Calculated properties

crystal & space group & theory & remark & calculated bandgap [eV] & observed \\
\hline
SrMgZr3CN4 & R3m, rhombohedral & HSE06 & - & 0.1 & - \\
Ti6CuGa & P-4m2, tetragonal & r2SCAN & - & 0.0 & - \\
LaInSe3 & Pnma, orthorhombic & r2SCAN+rVV10 & - & 0.9 & - \\
ZrWMoO7 & P21, monoclinic & r2SCAN+rVV10 & - & 0.0 & - \\
SrN2 & C2/c & HSE06 & - & 0.0 & - \\
MnScTiO5 & Cmc21, orthorhombic & r2SCAN+U & - & 1.7 & - \\
K3TaSe5 & P21, monoclinic & HSE06 & - & 0.0 & - \\
FeHf2ZrN5 & C2/m, monoclinic & r2SCAN & - & 0.0 & - \\
Y2NbO5 & Pnma, orthorhombic & r2SCAN & - & 0.6 & - \\
BiCrO3 & R3c, rhombohedral & r2SCAN & - & 2.3 & BiCrO3 (monoclinic distorted perovskite, C2/c): band gap 1.4 eV (powder, soft X-ray emission and absorption) \\
Ba2Zn2SiN4 & C2/c, monoclinic & r2SCAN & - & 2.3 & - \\
SiTeS & Cc & HSE06 & - & 2.4 & - \\
Pd6BiSe2 & I4mm, tetragonal & r2SCAN & - & 0.0 & - \\
Cd2SnSiP4 & I-4, tetragonal & HSE06 & - & 2.0 & - \\
CaV6Tc4O24 & R-3, rhombohedral & HSE06 & - & 2.7 & - \\
CrNbRuSe6 & Pc, monoclinic & r2SCAN+rVV10 & - & 0.3 & - \\
NiAlBO4 & Pnma, orthorhombic & HSE06 & - & 5.6 & - \\
BiGeNbSe6 & P1, triclinic & r2SCAN+rVV10 & - & 0.7 & - \\
AuIrO4 & C2/c & r2SCAN & - & 0.1 & - \\
Sr5GeAs2 & Pnma & r2SCAN & - & 0.6 & - \\
Bi2MgHfO8 & Imm2, orthorhombic & G0W0 with spin-orbit coupling & - & 1.4 & - \\
HoCdMnScO6 & P-1 & r2SCAN+U & 4f levels left out & 2.6 & - \\
CaC2-type BaC2 & - & HSE06 & - & 2.9 & - \\
Co3In & Pm-3m, cubic & r2SCAN & - & 0.0 & - \\